## MnFe2Ni9 (P4/mmm), +0.75% biaxial strain in the (001) plane
RPBE results
net moment: 1.23 μB/atom

## orthorhombic Sn2HfTiO6 (Amm2, no. 38)
DFT-PBEsol results
volume: 13.3 Å³/atom

## monoclinic In2GaBP4 (Pm, no. 6)
DFT-PBEsol results
remark: doubtful: the gap is so narrow that the bands may be inverted
hole mass (harmonic mean over directions): 0.204 m_e

## tetragonal HfZrO4 (I41/a, no. 88), ε_biax = +3% in the (001) plane
HSE06@PBE results
calculated smallest direct gap: 5.777 eV

## monoclinic YSc2AlN4 (C2, no. 5), ε_biax = -0.75% in the (100) plane
DFT-PBEsol results
lattice constant a: 6.325 Å
lattice constant b: 12.54 Å
lattice constant c: 5.496 Å
density: 4.836 g/cm³
mean distance to the nearest neighbour: 2.145 Å
shortest distance from Sc to its first shell of neighbours: 2.125 Å

## cubic HfZr3N4 (Pm-3m, no. 221)
DFT-PBEsol results
density of states within about 0.2 eV of the Fermi level: 0.322 states/eV per atom
shear modulus (Hill average): 165.0 GPa
Young's modulus (Hill average): 412.7 GPa
elastic constant C11: 615.6 GPa
elastic constant C12: 105.8 GPa
elastic constant C44: 122.4 GPa

## Sr2TiVO6 (P4/mmm), +1.6% biaxial strain in the (100) plane
DFT-PBE results
density of states within about 0.2 eV of the Fermi level: 0.252 states/eV per atom
spin polarisation near the Fermi level: 78.58 %
largest spin moment on one atom: 0.836 μB
energy relative to the unstrained cell: 6.257 meV/atom
mean in-plane stress, positive in tension: 5.333 GPa

## rhombohedral TlScSe2 (R-3m, no. 166)
GLLB-SC results
hole mass (harmonic mean over directions): 0.279 m_e

## trigonal Co2NiSi6 (P-3m1, no. 164), ε_biax = -0.5% in the (0001) plane
DFT-PBEsol results
calculated band gap: 0.00 eV

## Sr2GaMnO5F (Pmmm), +1.5% shear strain between [100] and [001]
DFT-r2SCAN results
remark: not the ground state
net moment: 0.30 μB/atom

## rhombohedral HgB2TiO6 (R-3, no. 148), ε_biax = +1.5% in the (0001) plane
SCAN results
calculated smallest direct gap: 2.834 eV

## orthorhombic CoNi (Imma, no. 74)
DFT-PBEsol results
density of states within about 0.4 eV of the Fermi level: 1.187 states/eV per atom
spin polarisation near the Fermi level: -67.90 %
largest spin moment on one atom: 1.634 μB
energy relative to the R-3m order: -0.512 meV/atom
measured: CoNi (alloy, Fm-3m): ordered moment 1.8 μB (for Co, neutron diffuse scattering)

## orthorhombic HfTi2V2N5 (Immm, no. 71)
DFT-PBEsol results
longest distance from N to its first shell of neighbours: 2.181 Å

## trigonal ZrS2 (P-3m1, no. 164), pressure: 3 GPa
DFT (LDA) results
elastic constant C44: 25.09 GPa
Poisson's ratio (Hill average): 0.238

## monoclinic La2ScInO6 (P21/c, no. 14), shear strain of +1.12% between the [010] and [001] directions
PBE0 results
calculated band gap: 5.75 eV

## InTe, ultrathin sheet
PET-MAD-S 1.6 (machine-learned potential) results
lowest optical phonon at the zone centre (negative if imaginary): 28.07 cm⁻¹